First-principles data

tetragonal VMnN in I4₁md, No. 109, uniaxial [100] strain of +3% | DFT (PBE) (remark: doubtful) | average volume per atom: 10.3 A^3/atom
trigonal Mg₂ZnO₃ in P3̄m1, No. 164, (112̄0) in-plane biaxial strain of -1% | optB88-vdW | average volume per atom: 9.7 A^3/atom
monoclinic WGeSi₂O₈ in C2/m, No. 12, uniaxial [010] strain of -0.5% | DFT (PBE) | average volume per atom: 9.6 A^3/atom
antiperovskite CdCNi₃ in Pm3̄m, No. 221 | DFT (PBE) | electronic density of states near the Fermi level (within about 0.2 eV): 0.841 states/eV per atom
tetragonal SrCuMnAs₂ in I4̄m2, No. 119 | DFT (PBEsol) | net magnetization: 0.74 μB per atom
GeTaVS₆, isolated sheet | DFT-LDA | E_vac − E_CBM: 5.57 eV
bornhardtite (Co₃Se₄) | DFT (PBE) | electronic density of states near the Fermi level (within about 0.4 eV): 0.698 states/eV per atom
TiNbMo2 in Imm2, -1.5% biaxial strain in the (001) plane | DFT (PBE) | calculated energy band gap: 0.00 eV
galena (PbS) in Fm-3m | DFT (PBEsol) (remark: doubtful: the gap is so narrow that the bands may be crossed or inverted) | calculated minimum direct band gap: 0.125 eV [measured: smallest direct gap = 0.41 eV (rocksalt, 300 K, direct)]
TaW in Cmmm, +3% uniaxial strain along [010] | DFT (PBE) | electronic density of states near the Fermi level (within about 0.2 eV): 0.725 states/eV per atom | mean magnitude of the group velocity on the Fermi surface: 6.584 10⁵ m/s | strain energy: 10.84 meV per atom | uniaxial stress (+ tensile, − compressive): 6.653 GPa
monoclinic YGa₂AlN₄ in Pm, No. 6 | HSE03 | calculated minimum direct band gap: 2.929 eV
tetragonal ordered TiTa₀.₅Nb₀.₅Ru₂ in P4/mmm, No. 123, uniaxial [110] strain of +1% | DFT (PBE) | average volume per atom: 15.3 A^3/atom
tetragonal ordered In₀.₅Ga₀.₅N in P4̄m2, No. 115 | HSE06 hybrid DFT | calculated minimum direct band gap: 1.235 eV [measured: In0.5Ga0.5N (alloy, wurtzite, P63mc): band gap = 1.75 eV (film, 295 K, optical absorption)]
orthorhombic Hf₃Ni₂Si₃ in Cmcm, No. 63, ε_biax = -3% in the (001) plane, all other strains zero | DFT (PBEsol) | electronic density of states near the Fermi level (within about 0.4 eV): 0.484 states/eV per atom | strain energy: 39.98 meV per atom | avg. in-plane stress (+ = tension): -15.20 GPa
orthorhombic BaEuHg₂S₄ in Pmc2₁, No. 26 | PBE+U | a: 4.165 Å | b: 14.45 Å | unit-cell edge length c: 7.258 Å
tetragonal Ca₂LuTaO₆ in P4/mmm, No. 123 | SevenNet-0 (machine-learned potential) | lowest ω_opt(Γ) (< 0 if imaginary): -192.3 cm⁻¹
rhombohedral YScO₃ in R3̄c, No. 167 | optB88-vdW | calculated minimum direct band gap: 3.812 eV
Cs4BaBr6 in R-3c, +3.6% uniaxial strain along [11-20] | DFT (PBE) | calculated minimum direct band gap: 4.224 eV
orthorhombic HfP₂S₆ in Fdd2, No. 43 | PET-MAD-S 1.6 (machine-learned potential) | average volume per atom: 27.5 A^3/atom
SrPbTi2O6 in I-42m | DFT (PBE) | electron effective mass: 0.62 m_e
Nb2CAs MAX phase in P63/mmc, -2.4% biaxial strain in the (0001) plane | PET-OMat-S (machine-learned potential) | average volume per atom: 14.2 A^3/atom
trigonal GeSn₅ in P3m1, No. 156 | DFT (PBEsol) | a: 4.523 Å | unit-cell edge length c: 11.11 Å | theoretical density: 5.622 g/cm3 | mean NN distance: 2.738 Å | shortest center-to-vertex distance in the Ge coordination polyhedron: 2.652 Å | longest center-to-vertex distance in the Ge coordination polyhedron: 2.730 Å
orthorhombic ordered Cd₀.₈Zn₀.₂Se₀.₄Te₀.₆ in Imm2, No. 44 | PET-OMAD-S (machine-learned potential) (remark: without LO-TO splitting) | highest optical phonon frequency at Γ: 188 cm⁻¹
hexagonal MgFBr in P6₃/mmc, No. 194, under uniaxial strain of +2.4% in the [11̄00] direction, other dimensions fixed | CHGNet 0.3.0 (machine-learned potential) | strain energy: 2.011 meV per atom | uniaxial stress (+ tensile, − compressive): 1.086 GPa
tetragonal Gd₂BiO₂ in I4/mmm, No. 139 | DFT (PBEsol) | electronic density of states near the Fermi level (within about 0.2 eV): 0.139 states/eV per atom | spin polarisation near the Fermi level: -10.14 % | largest local spin magnetic moment μ_spin: 6.768 Bohr magnetons
tetragonal LiNiP in P4/nmm, No. 129, lattice fixed to that of LiBeP | DFT (PBEsol) | electronic density of states near the Fermi level (within about 0.2 eV): 0.706 states/eV per atom
monoclinic TiMoSe₂Te₂ in Pm, No. 6, at 1 GPa | DFT-LDA | electronic density of states near the Fermi level (within about 0.4 eV): 0.617 states/eV per atom
Co2HfSi2 in I4/mmm | DFT (PBE) | ρλ along the c-axis: 8.276 10⁻¹⁶ Ω m²
rhombohedral RbZn₂BO₃Cl₂ in R32, No. 155 | SCAN | electron effective mass: 0.49 m_e
orthorhombic Pb₃ZrTi₂O₉ in Cmmm, No. 65 | revPBE | average volume per atom: 13.5 A^3/atom
trigonal ordered W₀.₅Mo₀.₅S₁.₅Se₀.₅ in P3m1, No. 156, (0001) in-plane biaxial strain of -1.6% | PBE+D3(BJ) | calculated energy band gap: 0.78 eV
Sr2TiSnO6 in I4/m, +1.5% uniaxial strain along [001], other dimensions held | rigid-ion Morse (force field) (remark: doubtful) | strain energy: 2.246 meV per atom | uniaxial stress (+ tensile, − compressive): 3.649 GPa